Simulation summary

PBEsol predicts that a neutral Ag interstitial in intermetallic BaSr2Ag6 [P6/mmm] (27 atoms per supercell) has a mean density of states in a window of roughly ±0.4 eV centred on EF of 0.392 states/eV per atom.
PET-MAD-S 1.6 (machine-learned potential) gives a Ge-for-B substitution (site 1 of 2) in GaB4P5 [Imm2] (1 in every 12 substituted) a ΔE_sub of 1.25 eV.
LDA predicts that Bi2Sb2S2Te3Se [Cm] has a calculated bandgap of 0.47 eV.
PBEsol predicts that a S-for-N substitution (site 5 of 5) in V2W4CN5 [P3m1] (dopant: S, 5%) (remark: doubtful: the cells may differ in a second way, such as a distortion that only some of them made, so their differences needn't come from the stated change) has a mean density of states in a window of roughly ±0.4 eV centred on EF of 0.290 states/eV per atom.
BLYP predicts that In2AlF6 [C2/m] has a mean density of states in a window of roughly ±0.4 eV centred on EF of 0.060 states/eV per atom.
HSE06 gives the (110) surface of FeCoPt4Ni4 [P4mm] (5.6 Å film) a mean density of states in a window of roughly ±0.2 eV centred on EF of 0.268 states/eV per atom, an electron spin polarization in an energy window around EF of -34.72 % and a largest local magnetic moment (spin contribution) of 3.447 Bohr magnetons.
r2SCAN predicts that PdPt3Te7Se [P1] has a density of 9.619 g/cm3, a mean NN distance of 2.691 Å, an a-axis length of 6.597 Å, a unit-cell edge length b of 6.599 Å, a unit-cell parameter c of 6.601 Å and a mean interatomic distance between selenium and its 4 nearest neighbouring atoms of 2.765 Å.
SevenNet-l3i5 (machine-learned potential) gives an intermetallic GdRu4Sn6(100) slab [I-42m] (10.2 Å thin film) a γ_surf of 1.28 J/m2.
HSE06 predicts that an intermetallic TiV3(001) slab [P4/nmm] (12.5 Å thin film) has an E_vac − EF of 3.31 eV.
r2SCAN gives AlIn2Ga3PAs5 [R3] an onset energy of strong light absorption (abs. coeff. 10/μm) of 2.213 eV, a R at 589 nm of 34.91 %, an index of refraction at 589 nm of 3.862, a 589 nm extinction coefficient of 0.307, an index of refraction at 193 nm of 1.279 and a 193 nm extinction coefficient of 2.616.
HLE17 gives the (100) surface of BaZrN2 [P4/nmm] (8.3 Å film) an ionisation energy of 3.44 eV.
r2SCAN predicts that Ni5Si [Pmmn] has a mean density of states in a window of roughly ±0.4 eV centred on EF of 0.900 states/eV per atom, an electron spin polarization in an energy window around EF of -40.52 % and a largest local magnetic moment (spin contribution) of 0.448 Bohr magnetons.
LDA+U gives wolframite-type NiMoO4 [P2/c] a largest local magnetic moment (spin contribution) of 1.657 Bohr magnetons. In the lab, NiMoO4 (C2/m) shows an ordered moment of 1.62 μB (for Ni, 1.5 K, neutron powder diffraction).
r2SCAN predicts that intermetallic Y2RuCo [P4/mmm] has an a-axis length of 4.755 Å and a unit-cell parameter c of 3.368 Å.
r2SCAN+rVV10 predicts that Be substituting for Si (site 1 of 2) in FeSi2 [Cmce] (6.25% Be) has a net spin magnetisation per cell of 2 Bohr magnetons and a largest local magnetic moment (spin contribution) of 1.266 Bohr magnetons.
rSCAN gives a neutral vanadium antisite on the Ir site in intermetallic V6IrAl [Pm-3] (relative to the pure elements, supercell of 32 atoms) (remark: doubtful: it includes the strain energy of another functional's geometry) an E_f of 2.27 eV.